| Formula | Symmetry | System | Theory | Remark | Result | experimental value |
|---|---|---|---|---|---|---|
| HfO2 | P-3m1 | - | r2SCAN+D3(BJ) | - | calculated max. energy gap near E<sub>F</sub> 5.058 eV; calculated energy separation between the highest filled and lowest empty states 5.058 eV | HfO2 (monoclinic, P21/c): band gap = 5.7 eV |
| ZnMgSiO<sub>4</sub> | Imma, #74 | - | MACE-MPA-0 (machine-learned potential) | - | bulk modulus B<sub>0</sub> 168 GPa | - |
| Pb<sub>8</sub>PtNiRh<sub>2</sub> | P422, #89 | - | DFT (LDA) | - | volume per atom 21.3 Å^3/atom | - |
| Zn<sub>4</sub>Mg<sub>8</sub>O<sub>11</sub>Cl | P3m1, #156 | - | r2SCAN0 | - | calculated max. energy gap near E<sub>F</sub> 3.701 eV; calculated energy separation between the highest filled and lowest empty states 0.000 eV | - |
| chalcopyrite GaCuSe<sub>2</sub> | - | (110) surface, film thickness 13.8 Å | DFT-r2SCAN | - | E<sub>vac</sub> − E<sub>VBM</sub> 5.24 eV | - |
| Pt2CdSn | P-6m2 | neutral Sn interstitial, 32-atom cell | DFT-PBE | - | max. displacement of host atoms 2.404 Å | - |
| body-centered cubic Au | - | (111) surface, film thickness 8.6 Å | DFT-PBE | - | work function 4.99 eV | Au (Fm-3m): work function = 5.3 eV (single crystal, (111) face) |
| FeAlO2Cl2 | Pmm2 | - | rev-vdW-DF2 | not the ground state | length of lattice vector a 3.204 Å; b-axis length 3.691 Å; lattice parameter c 7.816 Å; density 3.337 g/cm^3; mean nearest-neighbor separation 2.041 Å; average layer-to-layer distance 7.816 Å | - |
| ZnTe | - | (110) surface, film thickness 6.6 Å | WC | doubtful: it includes the strain energy of another functional's geometry | γ<sub>surf</sub> 0.42 J/m² | surface energy = 0.56 J/m² ((110) face, fracture energy, fracture experiments) |
| Si<sub>3</sub>C | P3m1, #156 | neutral point defect H<sub>i</sub>, Si-rich environment, 36 atoms per supercell | DFT-r2SCAN | doubtful: it includes the strain energy of another functional's geometry | formation enthalpy 0.48 eV | - |
| As3 Hg1 Na1 Sb1 Sc3 | R3m | - | vdW-DF-C09 | - | effective mass of electrons 0.14 m_e | - |
| LuNi4P2 | #136 | (001) surface plane, 5.3 Å thin film | DFT-PBEsol | - | calculated E<sub>gap</sub> 0.00 eV | bulk LuNi4P2 (P42/mnm): band gap = 0 eV (a metal, no gap) |
| ordered HfSnS<sub>1.5</sub>Se<sub>2.5</sub> | Cm, #8 | - | r2SCAN+rVV10 | doubtful: it includes the strain energy of another functional's geometry | formation energy from the elements -1.08 eV atom⁻¹ | - |
| Zr2TaC2N | I4/mmm | - | DFT-PBEsol | - | formation energy from the elements -1.07 eV atom⁻¹ | - |
| ordered Al<sub>0.5</sub>Ga<sub>0.5</sub>BP<sub>2</sub> | P3m1, #156 | neutral point defect Al<sub>B</sub> (site 1 of 2), supercell size: 32 atoms, reference: pure elements | DFT-PBEsol | - | formation enthalpy -0.57 eV | - |
| ordered W<sub>0.5</sub>Mo<sub>0.5</sub>O<sub>3</sub> | P4/nmm, #129 | neutral point defect W<sub>Mo</sub>, supercell size: 32 atoms, reference: pure elements | DFT-PBE | doubtful: it includes the strain energy of another functional's geometry | formation enthalpy -0.82 eV | - |